{"compound": "Sc2ZrRh", "space_group": "P4/mmm", "method": "r2SCAN meta-GGA", "volume per atom [Å3/atom]": 20.2}
{"compound": "Ba2CaIrO6", "space_group": "Fm-3m", "method": "r2SCAN meta-GGA", "volume per atom [Å3/atom]": 14.7, "measured": "volume = 14.63 Å³/atom (298 K, diffraction)"}
{"compound": "HfZr3Bi2", "space_group": "Cmmm", "method": "r2SCAN meta-GGA", "volume per atom [Å3/atom]": 23.2}
{"compound": "SnIrTe", "space_group": "P21/c", "method": "r2SCAN meta-GGA", "volume per atom [Å3/atom]": 22.8}
{"compound": "Cs3Rb2TlCl6", "space_group": "C2/m", "method": "r²SCAN+rVV10", "volume per atom [Å3/atom]": 37.5}
{"compound": "LaAu2In", "space_group": "Pmmn", "method": "r2SCAN meta-GGA", "volume per atom [Å3/atom]": 23.5}
{"compound": "RbNaAgCl3", "space_group": "P21/m", "method": "r²SCAN+rVV10", "volume per atom [Å3/atom]": 26.4}
{"compound": "MgGaSi", "space_group": "Pnma", "method": "r2SCAN meta-GGA", "volume per atom [Å3/atom]": 17.9}
{"compound": "La4NS3", "space_group": "Cmmm", "method": "r2SCAN meta-GGA", "volume per atom [Å3/atom]": 23.8}
{"compound": "Ba4AgSb3O12", "space_group": "Im-3m", "method": "r2SCAN meta-GGA", "volume per atom [Å3/atom]": 14.6}
{"compound": "C14H17N3O4", "space_group": "P-1", "method": "r²SCAN+rVV10", "volume per atom [Å3/atom]": 8.5}
{"compound": "Lu6Co30P19", "space_group": "P-6", "method": "r2SCAN meta-GGA", "volume per atom [Å3/atom]": 11.7}
{"compound": "HfNbMn4", "space_group": "F-43m", "method": "r2SCAN meta-GGA", "volume per atom [Å3/atom]": 15.5}
{"compound": "CeY2PuO8", "space_group": "Pmmm", "method": "r²SCAN+U", "volume per atom [Å3/atom]": 12.7}
{"compound": "Sc4Pd3Cu", "space_group": "P4/mmm", "method": "r2SCAN meta-GGA", "volume per atom [Å3/atom]": 17.6}
{"compound": "KFeTeO6", "space_group": "P312", "method": "r²SCAN+U", "volume per atom [Å3/atom]": 14.7}